Crystal & Symmetry & Case & experiment & Theory & Remark & Result \\
\hline
C1 Si1 Ta1 V1 & #160 & - & - & PBE & - & theoretical density 8.683 g cm⁻³; mean distance to the closest neighbouring atom 2.230 angstrom; lattice parameter along the a axis 3.040 angstrom; c-axis length 19.49 angstrom; average of the 3 shortest interatomic distances from the V site 2.032 angstrom \\
Cu1 Ni1 & #221 & - & - & EAM (force field) & - & elastic constant C$_{11}$ 90.05 GPa; elastic constant C$_{12}$ 122.2 GPa; elastic constant C$_{44}$ 84.50 GPa \\
Ba2 Bi1 O6 Ta1 & #25 & - & - & LAK & doubtful & m$_{h}$* (harmonic average over directions) 1.050 m_0 \\
Cd2 Mg1 & #227 & - & - & PBE & - & mean atomic volume 23 Å^3/atom \\
ordered Ta$_{0.5}$Nb$_{0.5}$SF$_{2}$ & #123 & under uniaxial strain of -3% in the [100] direction & - & CHGNet 0.3.0 (machine-learned potential) & - & energy relative to the unstrained structure 14.82 meV/atom; stress along the uniaxial loading direction (positive for tension) -7.772 GPa \\
AgSnN & P63mc & - & - & LDA & - & density of states N(E) averaged over approximately E$_{F}$ ± 0.2 eV 0.055 states/eV per atom \\
hexagonal dilithium peroxide & - & -0.75% (0001) biaxial strain & unstrained LiO (P63/mmc): highest zone-centre phonon = 790 cm⁻¹ (powder, Raman) & PBEsol & without LO-TO splitting & maximum zone-center phonon frequency (no LO-TO splitting) 829 cm^-1 \\
N5 Sc4 Y1 & #139 & - & - & PET-OMat-S (machine-learned potential) & - & mean atomic volume 12 Å^3/atom \\